Within vdW-DF2, Zr₃Si₃N₈ (P6̄) (remark: doubtful: it includes the strain energy of another functional's geometry) is found to have a formation energy from the elements of -1.28 eV per atom.
rock-salt AgI was studied in r2SCAN meta-GGA (remark: without LO-TO splitting), where its highest phonon wavenumber at q = 0 (without LO–TO splitting) equals 58 cm-1. Experimentally, AgI (P63mc) has a highest zone-centre phonon of 112 cm⁻¹ (nanostructure, Raman scattering).
Within GGA-PBEsol, Mo₃CrN₄ (P3̄m1) is found to have a lattice parameter a of 2.800 Å, a c-axis length of 10.99 Å, a crystallographic density Dx of 8.811 g/cc and an average nearest-neighbour interatomic distance of 2.106 Å.
Within GGA-PBE, V₂O₅ (I4/mmm) (at a pressure of 10 GPa) is found to have an average DOS within approximately ±0.2 eV of the Fermi level of 0.280 states/eV per atom.
Zr₃GeO₈ (Cm) was studied in rigid-ion Morse (force field) (remark: without LO-TO splitting), where its highest phonon wavenumber at q = 0 (without LO–TO splitting) equals 980 cm-1.
Within GGA-PBEsol, CoZn₅O₆ (P3m1) (-1% isotropic strain within the (0001) plane) (remark: doubtful) is found to have an average DOS within approximately ±0.4 eV of the Fermi level of 0.183 states/eV per atom and a spin polarization near the Fermi level of -80.01 %.
TaWCN (Cm) (under uniaxial strain of +4.5% in the [010] direction) was studied in GGA-PBEsol, where its electronic density of states at the Fermi level N(EF) equals 0.096 states/eV per atom, its E(ε) − E(0) equals 35.51 meV per atom and its applied uniaxial stress (σ > 0 for tension) equals 23.21 GPa.
Within GGA-PBE, W₃Mo₂C₅ (Cm) is found to have an average DOS within approximately ±0.2 eV of the Fermi level of 0.175 states/eV per atom.
Within SCAN, 2H-SiC (P6₃mc) ([11̄00], [0001] shear strain component = +0.75%) is found to have an electron effective mass m* of 0.35 m_0. Measurements on unstrained SiC (phase not stated) find an electron mass of 0.6 m_e.
ZnBi₂O₆ (P4₂/mnm) was studied in SevenNet-l3i5 (machine-learned potential), where its atomic volume equals 13.5 A^3/atom.
InAl₂P₃ (P3m1) (under uniaxial strain of +2% in the [11̄00] direction) was studied in AM05, where its atomic volume equals 22.4 A^3/atom.
Os (P63/mmc) was studied in optB86b-vdW, where its average DOS within approximately ±0.2 eV of the Fermi level equals 0.612 states/eV per atom, its Fermi-surface average of vF equals 7.805 10⁵ m/s, its G_VRH equals 265.5 GPa, its Hill-averaged Young's modulus equals 658.0 GPa, its elastic tensor component C11 equals 760.1 GPa and its elastic tensor component C12 equals 240.3 GPa. Experimentally, it has a shear modulus of 275.2 GPa (single crystal, Hill average of measured single-crystal constants), a Young's modulus of 620 GPa (hexagonal, 298 K), a C11 of 749.5 GPa (single crystal, 300 K) and a C12 of 229.9 GPa (single crystal, 300 K).
Within r2SCAN meta-GGA, Al₃PAs₂ (P3m1) is found to have an electron effective mass m* of 0.32 m_0.
Within PBE0, Pb₄CdSnTe₆ (P3̄m1) is found to have a theoretical smallest valence-to-conduction band gap at the same k-point of 1.596 eV.
NiSi₂ (Fm3̄m) was studied in PET-MAD-S 1.6 (machine-learned potential), where its G_VRH equals 85.67 GPa, its Hill-averaged Young's modulus equals 219.5 GPa, its elastic tensor component C11 equals 262.4 GPa, its elastic tensor component C12 equals 119.2 GPa, its elastic tensor component C44 equals 96.59 GPa and its Poisson's ratio (Voigt–Reuss–Hill average) equals 0.281.
NiFe (R3̄m) was studied in EAM (force field), where its E − E(P4/mmm) equals 167.2 meV per atom.
HfZrTi₂Si₄ (Pm) (under uniaxial strain of +1.5% in the [001] direction) was studied in PET-OMAD-S (machine-learned potential), where its atomic volume equals 15.9 A^3/atom.
V₂CN (P3̄m1) (ISPIN = 1) was studied in GGA-PBEsol, where its average DOS within approximately ±0.4 eV of the Fermi level equals 0.734 states/eV per atom and its energy relative to the solution obtained from ferromagnetic initial spins equals 1.63 meV per V atom.
Within EAM (force field), Co₄PtNi₂Al (R3̄m) is found to have a bulk modulus B0 of 185 GPa.
Within revPBE, Nb6GaSn (Pm-3) (remark: doubtful: it includes the strain energy of another functional's geometry) is found to have a formation energy from the elements of -0.13 eV per atom.
Within r2SCAN meta-GGA, rutile IrO₂ (under uniaxial strain of -3% in the [110] direction) is found to have a min. optical phonon freq. at Γ (imag. as negative) of 167.0 cm-1.
Within rev-vdW-DF2, Pt₃GeO₄ (Cm) (same cell size and shape as Sn₃GeO₄) is found to have an average nearest-neighbour interatomic distance of 2.023 Å and a mean distance between the platinum site and the 4 closest atoms of 2.032 Å.
Within SevenNet-0 (machine-learned potential), stannite Cu₂CoSiS₄ (+1.6% (001) biaxial strain, out-of-plane dimension fixed) is found to have an E(ε) − E(0) of 3.578 meV per atom and an average of the two in-plane principal stresses (tension taken as positive) of 2.046 GPa.
Within r2SCAN+rVV10, 3R-MoSSe (R3m) (remark: without LO-TO splitting) is found to have a highest phonon wavenumber at q = 0 (without LO–TO splitting) of 439 cm-1. As measured, MoSSe (Janus 2H-type monolayer, P3m1) has a highest zone-centre phonon of 444 cm⁻¹ (monolayer, 10 K, Raman).
Within GGA-PBEsol, Ta₂VSi₆ (C222) is found to have an atomic volume of 13.8 A^3/atom.
RhIrNiAl (R3m) was studied in GGA-PBE, where its average DOS within approximately ±0.2 eV of the Fermi level equals 1.340 states/eV per atom.
NaLiH₂ (P4/mmm) (-2% isotropic strain within the (001) plane) was studied in PBE+D3(BJ), where its electron effective mass m* equals 0.46 m_0.
TeBr₂ (P4₂/mnm) (at a pressure of 1 GPa) was studied in r2SCAN+D3(BJ), where its hole effective mass (harmonic mean over directions) equals 0.665 m_0.
Co (Fm-3m) was studied in DFT-LDA, where its bulk modulus B0 equals 262 GPa. As measured, it has a bulk modulus of 187 GPa (fcc).
A 2D form of In₃GaSe₃S (both in-plane lattice constants changed by +1.5%) was studied in GGA-PBE, where its ionization energy equals 5.94 eV.
NiPdAs (P6̄2m) was studied in GGA-PBE, where its lattice parameter a equals 6.994 Å, its c-axis length equals 3.027 Å, its crystallographic density Dx equals 9.326 g/cc and its average nearest-neighbour interatomic distance equals 2.514 Å. Experimentally, NiPdAs (majakite) has a density of 10.5 g/cm³ (calculated from cell, X-ray).
Within LAK, RuZr₂N₃ (P3̄m1) is found to have a formation energy from the elements of -1.16 eV per atom.